Simulation summary

HSE06 gives Pb4SnS4Se (R-3m) (+1% (0001) biaxial strain) a volume of 27.0 Å^3/atom.
HSE06 gives Rb4TeHI (I4mm) a volume of 41.7 Å^3/atom.
GGA-PBEsol gives LiCuSe (F-43m) a volume of 15.9 Å^3/atom.
HSE06 predicts that HgInI (F-43m) has a volume of 42.2 Å^3/atom.
GGA-PBEsol predicts that PbHgS2 (P3m1) has a volume of 29.3 Å^3/atom.
Measurements on Ni3Mn (Pm-3m) find a volume of 11.60 Å³/atom (diffraction). r²SCAN gives L12 Ni3Mn (Pm-3m) a volume of 11.2 Å^3/atom.
HISS gives W2ZnO4 (Fd-3m) (-0.75% (111) biaxial strain) a volume of 10.8 Å^3/atom.
HSE06+D3(BJ) gives KSnFI2 (P21/m) (+3% biaxial strain in the (001) plane) a volume of 30.9 Å^3/atom.
MACE-MPA-0 (machine-learned potential) predicts that Sr2TiSnO6 (I4/m) has a volume of 12.9 Å^3/atom.
LDA gives La3Te2S (P-3m1) a volume of 29.1 Å^3/atom.
PET-OMAD-S (machine-learned potential) gives PbSnSe2 (P4/mmm) (+0.8% (001) biaxial strain) a volume of 27.8 Å^3/atom.
HSEsol gives Cu2MnGeSe3Te (Cm) a volume of 23.2 Å^3/atom.